Zr (space group Fm-3m) by PBEsol -> density of states within about 0.2 eV of the Fermi level 1.428 states/eV per atom, mean Fermi velocity 5.067 10⁵ m/s, Drude plasma energy (mean over directions) 6.882 eV, resistivity times mean free path, ρλ (mean over directions) 5.690 10⁻¹⁶ Ω m², energy relative to the hcp structure 31.87 meV/atom
ordered NiSi0.25Ge0.75 (space group Cm, #8), -0.8% uniaxial strain along [100] by PBEsol -> lattice constant a 11.47 Å, lattice constant b 3.727 Å, lattice constant c 4.880 Å, density 7.799 g/cm³, mean distance to the nearest neighbour 2.374 Å, shortest distance from Si to its first shell of neighbours 2.323 Å
Pb2SnHf3O9 (space group P-3m1) by RPBE -> calculated band gap 2.26 eV
VLaGe3 (space group P63/mmc, #194) by PBE -> density of states within about 0.2 eV of the Fermi level 0.492 states/eV per atom
Ge5SSeTe3 (space group I4mm, #107) by PET-OMAD-S (machine-learned potential) (remark: without LO-TO splitting) -> highest zone-center phonon 242 cm-1
Mo2S3Se, sheet by PBEsol -> calculated smallest direct gap 1.729 eV
SnGaCuAg5 (space group Pmm2, #25) by PBE -> lattice constant a 4.678 Å, lattice constant b 5.956 Å, lattice constant c 5.087 Å, density 9.270 g/cm³, mean distance to the nearest neighbour 2.841 Å, shortest distance from Ag to its first shell of neighbours 2.808 Å
L10 FeNi (space group P4/mmm, #123), +1% biaxial strain in the (001) plane by PBE -> magnetic moment 1.68 μB/atom [experiment: unstrained FeNi (alloy, Fm-3m): saturation moment per atom = 1.64 μB (magnetic induction)]